First-principles data

Task: estimate the DFT-PBE result for a two-dimensional crystal of niobium dioxide (NbO2).
Answer: work function Φ 7.03 eV

Task: estimate the PBE0 result for Ba2ZrSnO6 [No. 225] (at the lattice parameters of Ba2TiSnO6).
Answer: computed direct band gap 7.079 eV
In experiments on unstrained BaZr0.5Sn0.5O3 (alloy, Pm-3m), the band gap is 4.2 eV (UV-vis diffuse reflectance at room temperature).

Task: estimate the DFT-PBE result for BaAl2PbO6 [No. 155].
Answer: density 7.020 g/cm3, mean nearest-neighbour distance 2.044 angstrom, a-axis length 5.461 angstrom and lattice constant c 13.59 angstrom

Q: What does rVV10 give for Ba2TiSnO6 [P4/mmm]?
A: The bulk modulus K is 151 GPa.

Task: estimate the DFT (LDA) result for FeNiSSe [No. 25] (-1% isotropic strain within the (001) plane).
Answer: net magnetization 0.00 μB/atom

Q: What does DFT (LDA) give for a two-dimensional crystal of Sb2SeTe2?
A: The electron affinity is 4.53 eV.

Task: estimate the DFT (r2SCAN) result for Cs2Sr2BrCl5 [No. 139].
Answer: density 3.100 g/cm3, mean nearest-neighbour distance 3.084 angstrom, a-axis length 8.009 angstrom, lattice constant c 11.66 angstrom and average distance from the Sr site to its 6 nearest neighbors 2.860 angstrom

Task: estimate the PBE+U result for Sr8VPt3O16 [No. 82].
Answer: E_form -2.48 eV atom⁻¹

Task: estimate the DFT (r2SCAN) result for CuZn2O3 [No. 156].
Answer: volume per atom 11.7 Å3/atom

Task: estimate the PBE0@PBE result for chalcopyrite NaPN2 (-2.4% isotropic strain within the (001) plane).
Answer: computed direct band gap 7.003 eV

Task: estimate the PW91 result for Cu2Al3 [No. 71] (uniaxial [100] strain of +0.8%).
Answer: DOS near EF (about ±0.2 eV) 0.347 states/eV per atom

Q: What does DFT-PBEsol give for Pb2ZrTiO6 [Amm2] (+2.25% biaxial strain in the (001) plane) (remark: doubtful)?
A: The electron band mass is 0.47 m_0.

Task: estimate the vdW-DF-cx result for wurtzite ZnSe [P63mc] (+1% biaxial strain in the (0001) plane).
Answer: volume per atom 23.6 Å3/atom
Experiment gives unstrained ZnSe (P63mc) a volume of 22.39 Å³/atom (diffraction).

Task: estimate the DFT (r2SCAN) result for Hf2TiVO8 [No. 8] (-2% isotropic strain within the (100) plane).
Answer: a-axis length 12.65 angstrom, lattice parameter b 3.789 angstrom, lattice constant c 6.590 angstrom, density 6.332 g/cm3, mean nearest-neighbour distance 1.878 angstrom and smallest first-neighbour distance of vanadium 1.759 angstrom

Task: estimate the LAK result for Hf2CN [No. 166] (-1% isotropic strain within the (0001) plane).
Answer: DOS near EF (about ±0.2 eV) 0.201 states/eV per atom and mean Fermi velocity ⟨vF⟩ 9.793 10⁵ m/s

Q: What does PBE+D3 give for BaGaGeH [No. 156] (remark: without LO-TO splitting)?
A: The maximum zone-center phonon frequency (no LO-TO splitting) is 1104 cm-1.

Q: What does DFT-PBE give for Ag5LiF6 [No. 164] (-3% equibiaxial strain in (0001), other strain components zero)?
A: The DOS near EF (about ±0.4 eV) is 0.073 states/eV per atom, the strain energy Es is 10.56 meV per atom and the half-trace of the in-plane stress tensor (compression negative) is -3.775 GPa.

Q: What does DFT-PBE give for Fe2Co3Cu3 [P4mm] (+2.4% biaxial strain in the (001) plane)?
A: The strain along the (001) plane normal is -3.582 %.

Task: estimate the HSE06@PBE result for a two-dimensional crystal of CdSn3O4 (in-plane uniaxial ε = +2%, ⊥ shortest lattice translation, other dimensions kept constant) (remark: doubtful).
Answer: electron affinity 2.46 eV

Q: What does GW (G₀W₀@PBE) give for Hf2SnGeO8 [No. 8]?
A: The computed energy gap is 4.35 eV.

Q: What does DFT (r2SCAN) give for a two-dimensional crystal of ordered W0.5Mo0.5O3 (remark: doubtful)?
A: The ionisation energy is 8.53 eV.

Q: What does DFT-PBEsol give for VNb [P21/m] (remark: without LO-TO splitting)?
A: The maximum zone-center phonon frequency (no LO-TO splitting) is 242 cm-1.

Task: estimate the PET-OMat-S (machine-learned potential) result for lithium iodide (LiI) [No. 225] (P = 2 GPa) (remark: without LO-TO splitting).
Answer: maximum zone-center phonon frequency (no LO-TO splitting) 172 cm-1
Experimentally, LiI (Fm-3m) has a highest zone-centre phonon of 144 cm⁻¹ (film, far-infrared transmission).

Task: estimate the GLLB-SC result for thallium chloride (TlCl) [No. 63] (+0.5% isotropic strain within the (100) plane).
Answer: harmonic mean of the directional hole effective masses 0.540 m_0
Experimentally, unstrained TlCl (CsCl structure, Pm-3m) has a hole mass of 0.58 m_e (along parallel, polaron mass, X point).

Task: estimate the LAK result for CsK [Pm-3m] (-3% biaxial strain in the (001) plane, other dimensions held).
Answer: computed energy gap 0.00 eV

Q: What does DFT-PBEsol give for chromium nitride (CrN) [No. 139]?
A: The bulk modulus K is 271 GPa.
In experiments on CrN (Pnma), the bulk modulus is 262 GPa (powder, 295 K, synchrotron XRD in a diamond-anvil cell).

Task: estimate the DFT-PBEsol result for MnHg2Ga2 [No. 69] (at the lattice parameters of MnHg2Sn2).
Answer: DOS near EF (about ±0.2 eV) 0.462 states/eV per atom, electron spin polarization in an energy window around EF -55.44 % and largest local magnetic moment (spin contribution) 1.781 μB

Task: estimate the DFT (r2SCAN) result for infinite-layer CaFeO2 [No. 123].
Answer: DOS near EF (about ±0.2 eV) 0.324 states/eV per atom, mean Fermi velocity ⟨vF⟩ 3.936 10⁵ m/s, electron spin polarization in an energy window around EF -66.43 % and largest local magnetic moment (spin contribution) 3.216 μB

Q: What does DFT-PBEsol give for TaNbMo2Al12 [No. 47] (uniaxial [100] strain of -1.2%)?
A: The DOS near EF (about ±0.4 eV) is 0.390 states/eV per atom, the strain energy Es is 0.918 meV per atom and the uniaxial tensile stress (negative in compression) is -1.598 GPa.

Task: estimate the rev-vdW-DF2 result for WMo3Te8 [Pmm2] (-2% biaxial strain in the (010) plane).
Answer: longest Te bond length in the first coordination shell 2.726 angstrom and strain along the (010) plane normal 1.048 %

Task: estimate the WC result for stishovite (SiO2) [P42/mnm].
Answer: volume per atom 7.9 Å3/atom
In experiments on it, the volume is 7.77 Å³/atom (diffraction).

Q: What does DFT-PBE give for Sr2TiNbO6 [No. 123] (uniaxial [100] strain of -0.8%)?
A: The computed energy gap is 0.00 eV.